First-principles data

Formula & Space group & System & Theory & Remark & Cell volume per atom [Å³ per atom] & experimental value \\
\hline
monoclinic ZnMgSe2 & Cm & (100) plane strained biaxially by -0.8% & r²SCAN & - & 24.3 & - \\
rock-salt SnTe & Fm-3m & - & GGA-PBEsol & - & 30.9 & volume 31.11 Å³/atom (diffraction) \\
tetragonal Ni6FeMn & P4/mmm & +3.6% axial strain in the [001] direction & MACE-MPA-0 (machine-learned potential) & - & 11.4 & - \\
GaBP2 & P-4m2 & - & rSCAN & - & 15.6 & - \\
tetragonal Hf2InCsO6 & P4/mmm & - & GGA-PBE & - & 14.3 & - \\
ScFe4AlN2 & P-6m2 & - & GGA-PBEsol & not the ground state & 11.0 & - \\
tetragonal BiO2 & P4_2/mnm & - & r²SCAN & - & 15.4 & BiO2 (P21/m): volume 23.80 Å³/atom (298 K, diffraction) \\
orthorhombic Ga4N3As & Pmm2 & - & GFN1-xTB (tight binding) & - & 15.2 & - \\
fluorite-type CoSi2 & Fm-3m & (001) plane strained biaxially by -1% & DFT-LDA & - & 12.2 & unstrained CoSi2 (Fm-3m): volume 12.87 Å³/atom (diffraction) \\
tetragonal PbCsF3 & I4/mcm & - & GGA-PBE & - & 23.1 & PbCsF3 (Pm-3m): volume 22.12 Å³/atom (diffraction) \\
rhombohedral Al2ScLaO6 & R32 & - & MACE-MPA-0 (machine-learned potential) & - & 10.5 & - \\
hexagonal CdS & P6_3mc & - & GGA-PBE & - & 26.2 & CdS (F-43m): volume 24.81 Å³/atom (diffraction) \\
monoclinic Ti3SiO8 & C2/m & (001) plane strained biaxially by +1% & PET-OMat-S+D3(BJ) (machine-learned potential) & - & 9.9 & - \\
tetragonal InCo2Zr2 & P4/mbm & +3% axial strain in the [100] direction & SevenNet-l3i5 (machine-learned potential) & - & 17.4 & - \\
Ru2CB & R-3m & - & DFT-LDA & - & 9.7 & - \\
orthorhombic VNbO4 & Cmmm & - & vdW-DF2 & - & 11.8 & - \\
monoclinic In4P3As & Cm & - & GFN1-xTB (tight binding) & - & 26.9 & - \\
MnFe2PtNi12 & R-3m & - & r²SCAN & - & 11.2 & - \\
tetragonal SnPbBa2O6 & P4/mmm & - & GGA-PBEsol & - & 15.0 & - \\
tetragonal CaTiO3 & I4/mcm & -3% uniaxial strain along [110] & r²SCAN & - & 11.0 & unstrained CaTiO3 (I4/mcm): volume 11.76 Å³/atom (298 K, diffraction) \\
rhombohedral Sn2ZrAg2Sr & R3m & (0001) plane strained biaxially by +1.6% & MACE-MPA-0 (machine-learned potential) & - & 26.4 & - \\
8H-SiC & P6_3mc & - & MEAM (force field) & - & 10.4 & volume 10.34 Å³/atom (8-layer polytype, diffraction) \\
cubic In & Pm-3m & - & r²SCAN & - & 27.7 & In (I4/mmm): volume 26.02 Å³/atom (diffraction) \\
ZnCd3Se4 & P-43m & - & PET-OMat-S (machine-learned potential) & - & 28.2 & - \\
TaNbMo4P6 & Cm & -4.5% biaxial strain in the (100) plane & GGA-PBEsol & - & 14.0 & - \\
B2 RuSc & Pm-3m & under 12 GPa pressure & GGA-PBEsol & - & 14.9 & RuSc (Pm-3m) at ambient pressure: volume 16.43 Å³/atom (diffraction) \\
cubic MnS & Fm-3m & - & GGA-PBE & not the ground state & 17.5 & volume 17.82 Å³/atom (diffraction) \\
hexagonal Ni6BSi2 & P-62m & - & GGA-PBEsol & - & 10.0 & volume 10.38 Å³/atom (diffraction) \\
CaLaTa2O6 & Fm-3m & - & GGA-PBE & - & 13.3 & - \\
MgCd7Se3Te5 & Cm & +1% uniaxial strain along [010] & PET-OMAD-S (machine-learned potential) & - & 31.7 & - \\
orthorhombic Ge3Si & Pmn2_1 & - & Tersoff (force field) & - & 21.9 & - \\
diopside (MgCaSi2O6) & - & +1.5% axial strain in the [010] direction & rigid-ion Morse (force field) & - & 11.4 & unstrained MgCaSi2O6 (C2/c): volume 10.98 Å³/atom (diffraction) \\